formula	symmetry	case	functional	remark	result	measured
CdHg5Se2Te4	Cm	neutral Hg-on-Se antisite (next to 4 Hg), 36-atom cell, from the pure elements	PET-MAD-S 1.6 (machine-learned potential)	-	formation energy 1.5 eV	-
Co2Ge2Zr(100)	I4/mmm	5.7 Å thick film	MACE-MPA-0 (machine-learned potential)	-	surface energy 2.0 J/m²	-
VO2	Cmcm	-	PET-OMat-S (machine-learned potential)	-	volume 13 Å³ per atom	VO2 (P21/c): volume = 9.79 Å³/atom (diffraction)
AlAs4GaSiZn	I-4	-	rVV10	-	electron effective mass 0.05 electron masses	-
Ag5Al6(001)	C2/m	13.3 Å thick film	DFT-HSE06	doubtful: it includes the strain energy of another functional's geometry	surface energy 1.2 J/m²	-
F6K2NaZn	I4/m	Cd_Zn, sublattice concentration 1/4	DFT-HSE06	doubtful: the cell isn't fully relaxed	density of states within about 0.4 eV of the Fermi level 0.448 states/eV per atom	-
Ca2Ga3Ni2(100)	C2/m	8.9 Å thick film	SG4	-	density of states within about 0.2 eV of the Fermi level 0.666 states/eV per atom	-
AgF6Te	Fm-3m	-	DFT-PBEsol	-	density of states within about 0.4 eV of the Fermi level 0.158 states/eV per atom	-
Au4Ba2Ga3Zn	C222	-	DFT-r2SCAN	-	density of states within about 0.4 eV of the Fermi level 0.501 states/eV per atom	-
Cu2NiPd(10-10)	R-3m	4.5 Å thick film	DFT-r2SCAN	doubtful	work function 4.8 eV	-
WIr8	I4/mmm	(001) surface, 3.8 Å film	DFT-r2SCAN	-	mean distance to the nearest neighbour 2.556 Å; distance between the film's outermost nuclei 1.755 Å; shortest distance between two atoms 2.529 Å	-
ordered Hg0.25Zn0.75Se(11-20)	P3m1	10.1 Å thick film	DFT-r2SCAN	-	ionization energy 5.8 eV	-
BrI2KSr	Cmcm	Sr_I⁰, supercell size: 30 atoms	GW (G0W0 from r2SCAN)	-	calculated widest gap near the Fermi level 3.102 eV; calculated gap between filled and empty levels 1.419 eV	-
AgCu4(001)	P4/nmm	17.1 Å thick film	DFT-HSE06	doubtful: it includes the strain energy of another functional's geometry	surface energy 0.8 J/m²	-
RhSn4(110)	I4_1/acd	8.9 Å thick film	DFT-r2SCAN	-	work function 4.4 eV	-
AuBiIn(11-20)	P6_3mc	6.7 Å thick film	DFT-HSE06	-	work function 4.4 eV	-
CaHf2Ir2	I4/mmm	(100) surface, 8.8 Å film	vdW-DF-cx	doubtful: it includes the strain energy of another functional's geometry	surface energy 2.0 J/m²	-
Pt3V2	I4/mmm	B_i⁰, supercell size: 25 atoms	DFT-PBEsol	-	density of states within about 0.4 eV of the Fermi level 0.788 states/eV per atom	-
CaMg2Sr7Zn6	Fmm2	-	WC	doubtful: it includes the strain energy of another functional's geometry	energy of mixing from Sr4MgZn3 and Ca4MgZn3 in the I4/mmm structure 3.768 meV/atom	-
Sc2SbBi	Pbcm	Ge substituting for Bi, 1 in 8	DFT-r2SCAN	-	lattice constant a 8.355 Å; lattice constant b 7.227 Å; lattice constant c 7.005 Å; mean distance from the doped site to its 6 nearest neighbours 2.847 Å; change in volume per atom -1.374 %	-
Sr2CuO3	Immm	-	vdW-DF-C09	-	density of states within about 0.4 eV of the Fermi level 0.126 states/eV per atom	-
C2HgIKN2	Cmcm	Ga_Hg, sublattice concentration 1/6	MACE-MPA-0 (machine-learned potential)	doubtful: it relaxed to a cell whose proportions differ from the given one's by over 8%	substitution energy -0.6 eV	-
Ba2PdZn4Ge3	C222	-	TM	-	density of states within about 0.4 eV of the Fermi level 0.282 states/eV per atom	-
Nb2O8TiV	Imm2	S_O (site 1 of 4), sublattice concentration 1/24	DFT-r2SCAN	-	density of states within about 0.4 eV of the Fermi level 0.285 states/eV per atom; spin polarisation near the Fermi level 65.29 %; net spin moment of the cell 8.998 μB; largest spin moment on one atom 1.928 μB	-
CaTiO3	Imma	S substituting for O (4-fold site), 1 in 24	DFT-PBEsol	-	substitution energy 4.3 eV	-
SbScSe2Te	-	Te_Sb⁰ (site 3 of 3) in a sheet, supercell size: 30 atoms	DFT-r2SCAN	doubtful	work function 4.4 eV	-
AlAs3Ga2In2Sb2	Cm	-	DFT-r2SCAN	-	density 5.229 g/cm³; mean distance to the nearest neighbour 2.550 Å; lattice constant a 34.93 Å; lattice constant b 4.260 Å; lattice constant c 7.396 Å; β of the conventional cell 93.81 °	-
LaPt8Sr3	Cm	La_Sr⁰ (next to 1 La, 12 Pt and 3 Sr), supercell size: 36 atoms	HISS	-	density of states within about 0.4 eV of the Fermi level 0.508 states/eV per atom	-
AtPoRh	C2/m	-	rVV10	-	formation energy -0.2 eV per atom	-
Ir2La2P3Pt2	I-4m2	V_P⁰ (4-fold site), 36-atom host supercell, chemical potentials taken from the elemental phases	DFT-PBEsol	doubtful: it relaxed to a cell whose proportions differ from the given one's by over 8%	formation energy 3.8 eV	-
AsIrTe(100)	Pmn2_1	9.8 Å thick film	DFT-PBEsol	-	calculated band gap 0.0 eV	-
Cu4Zn2SnGeSe8	Amm2	-	MACE-MPA-0 (machine-learned potential)	-	bulk modulus 57 GPa	-